- monoclinic AlGaO3, substitutional Pb on the Ga site (Pb_Ga), 25% Pb doping: vdW-DF-cx (remark: doubtful: the moment doesn't fit the electron count, so bands are partly filled on this k-mesh) cell spin magnetic moment 0.682 Bohr magnetons, max. atomic spin moment ms 0.175 Bohr magnetons
- SiO2 (space group R32), (10-10) surface, 9.3 Å film: PBE calculated lowest direct bandgap 3.768 eV; vs expt.: bulk SiO2 (P42/mnm): optical gap 8.75 eV (single crystal, 290 K, optical absorption threshold)
- monoclinic GeSi2N4 (space group No. 9), neutral Ge-on-Si antisite defect (Ge_Si) (site 2 of 2), pure-element reservoirs, 28-atom supercell: PBEsol energy of formation 2.30 eV
- trigonal HfTi2CN2 (space group No. 164), neutral missing Hf atom (V_Hf), 24-atom simulation cell: AM05 near-Fermi-level density of states (DOS, window half-width ≈ 0.4 eV) 0.220 states/eV per atom
- tetragonal ordered Ge0.5Si0.5O2 (space group No. 109), (1 1 0) slab, 4.3 Å thick: PBE valence band maximum below the vacuum level 8.66 eV
- tetragonal Cu2LaGe2 (space group No. 139): PBEsol (remark: doubtful: it includes the strain energy of another functional's geometry) E_f -0.59 eV per atom
- NaAsF6, (001)-oriented slab, thickness t ≈ 8 Å (ordered-cell indices): HSE06 valence band maximum below the vacuum level 11.71 eV
- Pb2ZrTiO6 (space group Pmm2), neutral O interstitial, 30-atom cell: PBEsol maximum change in position of a host atom 0.678 Å
- InGa2As2Sb (space group P3m1): PBE compression modulus 48 GPa
- cubic ReK2Cl6: HSE06 (remark: not the ground state) max. atomic spin moment ms 2.629 Bohr magnetons; vs expt.: ordered moment 2.6 μB (for Re, 4.2 K)
- alpha-GeSe (space group No. 62), ultrathin sheet, 3 layers thick: rev-vdW-DF2 average nearest-neighbor distance ⟨dNN⟩ 2.568 Å, geometric thickness (center to center of the outermost atoms) 13.67 Å, mean interlayer distance 5.525 Å
- IrNiGe2 (space group P21/m), (010) surface, 5.4 Å film: PBE vacuum work function 4.69 eV
- Cu2InAlO4 (space group P-3m1), neutral Al-on-In antisite, 32-atom cell, from the pure elements: PET-OMat-S (machine-learned potential) energy of formation -4.07 eV
- orthorhombic ZnBa2S3 (space group No. 62): PBE0@PBE calculated band gap 3.80 eV; vs expt.: band gap 3.18 eV (powder, optical absorption spectrum)
- WMoO4 (space group P-6m2): LDA calculated max. energy gap near EF 0.426 eV, calculated E_LUMO − E_HOMO 0.426 eV
- wurtzite ZnO (space group No. 186), (10-10) slab, 11.4 Å thick: PBE+D3(BJ) calculated lowest direct bandgap 0.903 eV; vs expt.: bulk ZnO (P63mc): band gap 3.3 eV (298 K)
- cubic SnMn2W (space group No. 225): PBE length of lattice vector a 6.094 Å; vs expt.: a = 6.317 Å (L21, 298 K)
- beta-RuP4, (0 0 1) slab, 11.7 Å thick: PBE surface energy σ 1.40 J/m²
- tetragonal ordered GaP0.2As0.8 (space group No. 82), substitutional In on the Ga site (In_Ga) (next to 4 As), substituted fraction x = 1/15: HSE06@PBE calculated max. energy gap near EF 1.652 eV, calculated E_LUMO − E_HOMO 1.652 eV; vs expt.: undoped GaP0.2As0.8 (alloy, F-43m): band gap 1.62 eV (300 K)
- monoclinic ordered AlW0.5Mo1.5 (space group No. 10): PBEsol (remark: doubtful: the cell and its end members may not have kept one structure) ΔH_mix relative to WMo (P2/m) and AlMo (P2/m) 11.12 meV per atom
- trigonal ordered Sn0.25Si0.75 (space group No. 164), (10-10) slab, H-passivated thin film, t = 10.5 Å: revTPSS valence band maximum below the vacuum level 4.31 eV
- beta-ZrNCl, neutral missing Zr atom (V_Zr), pure-element reservoirs, 24-atom supercell: PET-OMat-S+D3(BJ) (machine-learned potential) energy of formation 12.46 eV
- AlInGa2O6 (space group R3), Hg substituting for Al, 1 in 4: r2SCAN cell spin magnetic moment 1 Bohr magnetons, max. atomic spin moment ms 0.189 Bohr magnetons
- orthorhombic Mo9B5P (space group No. 38), middle dopant pair: LDA (remark: doubtful: it includes the strain energy of another functional's geometry) defect pairing energy (negative when pairing is favourable) -0.203 eV